When HgZn4Te5 in R3m, #160 is calculated with DFT-HSE06, the calculated band gap is 1.29 eV. When Zr2Nb2FeCo in P4212, #90 is calculated with DFT-r2SCAN, the formation energy is 0.01 eV per atom. We ran DFT-PBEsol on Ba6NiZn in P-31c and found that its bulk modulus is 12 GPa. We ran DFT-r2SCAN on TaMoIr2Co4 in Cmmm, #65 and found that its density of states within about 0.2 eV of the Fermi level is 0.449 states/eV per atom, its spin polarisation near the Fermi level is -36.04 % and its largest spin moment on one atom is 0.795 μB. We ran r²SCAN+rVV10 on C12O12Ru4S4 in I-43m, #217 (at p = 1.5 GPa) and found that its electron effective mass is 2.78 electron masses. When LiBSe2 in I-42d, #122 is calculated with DFT-r2SCAN, the electron effective mass is 0.40 electron masses. We ran PET-OMAD-S (machine-learned potential) on Mn in P63/mmc (at 10 GPa) and found that its volume is 10.0 Å³ per atom. In experiments on Mn (I-43m) at ambient pressure, the volume is 12.20 Å³/atom (diffraction). When In2Ga3As5 in Imm2 is calculated with LAK, the calculated band gap is 0.50 eV. Experiment gives Ga0.6In0.4As (alloy, F-43m) a band gap of 0.9 eV (polycrystal, direct, n-type, extrapolated to 0 K, optical absorption). When NiAuAl4 in P3m1 is calculated with DFT (LDA) (remark: doubtful), the density of states within about 0.2 eV of the Fermi level is 0.363 states/eV per atom. We ran DFT-PBEsol on Rb3NiH6 in Fm-3m, #225 and found that its formation energy is -0.16 eV per atom. We ran DFT-r2SCAN on LiTiPb2O6 in R3, #146 and found that its volume is 12.6 Å³ per atom. We ran DFT-r2SCAN on coesite (SiO2) and found that its onset of strong absorption (10 per μm) is 8.402 eV, its reflectance at 589 nm is 5.125 %, its refractive index at 589 nm is 1.585, its extinction coefficient at 589 nm is 0.000, its refractive index at 193 nm is 1.725 and its extinction coefficient at 193 nm is 0.000. Experiment gives SiO2 (C2/c) a refractive index of 1.599 (coesite, monoclinic, at 589 nm).